Computed values

[LAK] diamond-cubic Ge (Fd-3m): volume = 24.3 Å³/atom [measured: volume = 22.63 Å³/atom (diffraction)]
[PET-MAD-S 1.6 (machine-learned potential)] K3Sb (P63/mmc): volume = 43.2 Å³/atom [measured: volume = 42.02 Å³/atom (diffraction)]
[PBEsol] MgZnSe2 (P-4m2): volume = 24.2 Å³/atom
[r2SCAN] TiWRuCu (P4mm): volume = 14.3 Å³/atom
[PBEsol] K4BrCl3 (Pm-3m): volume = 31.8 Å³/atom
[SCAN] NaSbN2 (R-3m): volume = 12.4 Å³/atom
[PBE+D3] B2PSb (R3m), +1.5% axial strain in the [0001] direction: volume = 14.9 Å³/atom
[PBE] TaVAl6 (Cmmm): volume = 15.5 Å³/atom
[PBEsol] B1 ZrC: volume = 12.7 Å³/atom [measured: volume = 12.98 Å³/atom (298 K, diffraction)]
[PET-OMAD-S (machine-learned potential)] ScAlN2 (P-4m2): volume = 12.3 Å³/atom
[PET-OMAD-S (machine-learned potential)] dolomite-type SrB2SnO6 (R-3): volume = 11.9 Å³/atom [measured: volume = 11.82 Å³/atom (diffraction)]
[PET-OMAD-S+D3(BJ) (machine-learned potential)] β-cristobalite SiO2 (I-42d), -1% axial strain in the [001] direction: volume = 14.4 Å³/atom [measured: unstrained SiO2 (P3221): volume = 12.58 Å³/atom (298 K, diffraction)]
[GFN1-xTB (tight binding)] zinc-blende TiC (F-43m): volume = 12.0 Å³/atom [measured: TiC (Fm-3m): volume = 10.13 Å³/atom (diffraction)]
[PBE] Hf2Al (I4/mcm): volume = 20.4 Å³/atom
[PBEsol+D3(BJ)] SrMg3O4 (Pm-3m): volume = 11.7 Å³/atom
[PET-OMat-S (machine-learned potential)] Na3LiCl4 (Pm-3m): volume = 21.8 Å³/atom
[LDA] CaZnSbF (P4/nmm): volume = 18.5 Å³/atom
[Stillinger-Weber (force field)] wurtzite GaN (P63mc), +0.75% biaxial strain in the (0001) plane: volume = 11.6 Å³/atom [measured: unstrained GaN (P63mc): volume = 11.52 Å³/atom (diffraction)]
[SCAN] B3 BeTe, +2.4% isotropic strain within the (110) plane: volume = 23.3 Å³/atom
[PBEsol] CaRh2P2 (I4/mmm): volume = 15.3 Å³/atom
[PBEsol] CaO, -1.6% axial strain in the [111] direction: volume = 13.5 Å³/atom [measured: unstrained CaO (Fm-3m): volume = 13.92 Å³/atom (298 K, diffraction)]
[rev-vdW-DF2] hcp Re (P63/mmc), at 7.5 GPa: volume = 14.5 Å³/atom [measured: Re (P63/mmc) at ambient pressure: volume = 14.71 Å³/atom (diffraction)]
[PBE] rock-salt HfC (Fm-3m), +1.5% axial strain in the [001] direction: volume = 12.7 Å³/atom
[PET-OMat-S (machine-learned potential)] CoPtNiAl3 (P4mm): volume = 12.8 Å³/atom
[AM05] MgCu2Ge (Fm-3m): volume = 14.1 Å³/atom
[vdW-DF2] Mo3Ni (Pm-3m): volume = 15.5 Å³/atom
[PBEsol] NaCl-type LaTe, at 1.5 GPa: volume = 31.9 Å³/atom [measured: LaTe (Fm-3m) at ambient pressure: volume = 33.22 Å³/atom (diffraction)]
[r2SCAN] AlAg (P4/nmm): volume = 16.5 Å³/atom [measured: AlAg (R-3m): volume = 17.18 Å³/atom (diffraction)]
[r2SCAN] AgZn2 (I4/mcm): volume = 16.8 Å³/atom
[LAK] antiperovskite Sr3NSb (Pm-3m): volume = 28.7 Å³/atom
[LAK] zinc-blende GaSb (F-43m), +1.2% biaxial strain in the (001) plane: volume = 31.1 Å³/atom
[r2SCAN] antiperovskite Na3OCl, +0.5% isotropic strain within the (001) plane: volume = 17.9 Å³/atom [measured: unstrained Na3OCl (Pm-3m): volume = 18.18 Å³/atom (diffraction)]